Simulation summary

At the PBEsol level, CaTi2O4 (space group Cmcm) shows a V/N of 10.5 Å³/atom. Experimentally, it has a volume of 10.87 Å³/atom (diffraction).

According to HSEsol, Cu2ZnSnTe2Se2 (space group C2) has a V/N of 25.1 Å³/atom.

At the r2SCAN level, orthorhombic Ba₄Ga₃Si (space group Pmm2) shows a V/N of 34.8 Å³/atom.

At the r²SCAN+U level, MgNi2F6 (space group P42/mnm) shows a V/N of 11.1 Å³/atom.